Computed values

Sr$_2$TaNO$_3$ [Cmcm], -3.6% biaxial strain in the (010) plane, other dimensions held by DFT (r2SCAN) => calculated smallest direct gap 1.260 eV
KMg$_4$As$_3$ [R$\bar{3}$m], on the lattice of KMg4Sb3 by PBEsol+D3 => calculated smallest direct gap 0.277 eV
InSnF$_5$ [Immm] by DD-RSH-CAM => calculated smallest direct gap 5.803 eV
MgPbHg$_2$S$_4$ [I$\bar{4}$2m] by TASK => calculated smallest direct gap 2.263 eV
ordered Sc$_{0.5}$Ga$_{0.5}$N [R$\bar{3}$m], +2.4% uniaxial strain along [11-20] by r²SCAN+rVV10 => calculated smallest direct gap 3.174 eV
Hf$_2$SnS$_2$Se$_4$ [P3m1], -3% biaxial strain in the (0001) plane by HSE06+D3(BJ) => calculated smallest direct gap 1.677 eV, energy relative to the unstrained cell 22.91 meV/atom, mean in-plane stress, positive in tension -5.548 GPa
alpha-SnS [Pnma], +2% uniaxial strain along [001], other dimensions held by optB86b-vdW => calculated smallest direct gap 1.330 eV; vs experiment: unstrained SnS (alpha-SnS, orthorhombic Pnma): smallest direct gap 1.3 eV (single crystal, 300 K, spectroscopic ellipsometry)
ordered GaP$_{0.6}$As$_{0.4}$ [I$\bar{4}$m2] by hybrid DFT (HSE06) => calculated smallest direct gap 2.082 eV; vs experiment: GaP0.6As0.4 (alloy, F-43m): smallest direct gap 2.16 eV (polycrystal, 1e+17 carriers per cm³, 300 K, electroreflectance)
Pb$_3$Sc$_4$O$_9$ [R$\bar{3}$], on the lattice of Ba3Sc4O9 by evGW@r²SCAN => calculated smallest direct gap 3.360 eV
Bi2O2Se [I4/mmm], at 5 GPa by PBE0 => calculated smallest direct gap 2.959 eV
alpha-LiIO$_3$ by hybrid DFT (HSE06) => calculated smallest direct gap 5.178 eV
HgBi$_2$F$_8$ [C2/m] by B1WC => calculated smallest direct gap 4.807 eV
AgSbS [Pnma] by r²SCANh => calculated smallest direct gap 0.845 eV
Be$_3$CdZn$_3$Se$_7$ [R3m], on the lattice of Be3CdZn3S7 by vdW-DF3-opt2 => calculated smallest direct gap 1.493 eV
WSTe [P$\bar{3}$m1], +1.6% biaxial strain in the (0001) plane by HSE06+D3(BJ) => calculated smallest direct gap 1.735 eV
MgZn$_2$O$_3$ [P3m1], +1% biaxial strain in the (0001) plane by DFT (r2SCAN) => calculated smallest direct gap 1.744 eV; vs experiment: MgZn2O3 (alloy, P63mc): band gap 3.99 eV (film, optical transmission)